Calculations on cubic barium [Im-3m] (at 1.5 GPa) with revPBE yield a DOS near E_F (about ±0.2 eV) of 1.218 states/eV per atom, a mean Fermi velocity ⟨v_F⟩ of 4.091 10⁵ m/s, an orientationally averaged unscreened plasma frequency of 3.110 eV and a direction-averaged resistivity scaling figure of merit (ρ_0λ) of 22.08 10⁻¹⁶ Ω m².
Calculations on trigonal MgBe2N2 [P-3m1] (uniaxial strain ε = +1% along [0001]) with DFT-PBEsol yield an atomic volume of 7.7 Å³ per atom. In experiments on unstrained MgBe2N2 (P-3m1), the volume is 7.70 Å³/atom (diffraction).
Calculations on cubic Na4IBr3 [Pm-3m] with DFT-PBEsol yield an atomic volume of 28.0 Å³ per atom.
With LAK, we obtain for trigonal AlB2N2P [P3m1] (-1.5% isotropic strain within the (0001) plane) a strain energy of 7.015 meV atom⁻¹ and an average in-plane stress (σ_xx + σ_yy)/2 (tensile > 0) of -7.797 GPa.
With DFT-PBEsol, we obtain for tetragonal HgZn2SSe2 [I-4m2] a Debye temperature (elastic) of 227.2 K.
Calculations on perovskite potassium zinc fluoride with DFT-r2SCAN yield an electron effective mass m* of 0.46 m0.
With DFT (LDA), we obtain for tetragonal In2PSb [P-4m2] a bulk modulus of 57 GPa.
With PET-OMAD-S (machine-learned potential), we obtain for zircon-type lutetium orthovanadate (at 6 GPa) a shear modulus (VRH average) of 50.76 GPa, a Young's modulus (Voigt–Reuss–Hill average) of 138.6 GPa, an elastic stiffness coefficient c11 of 285.8 GPa, an elastic stiffness coefficient c12 of 117.2 GPa, an elastic stiffness coefficient c13 of 105.2 GPa and an elastic stiffness coefficient c33 of 309.8 GPa.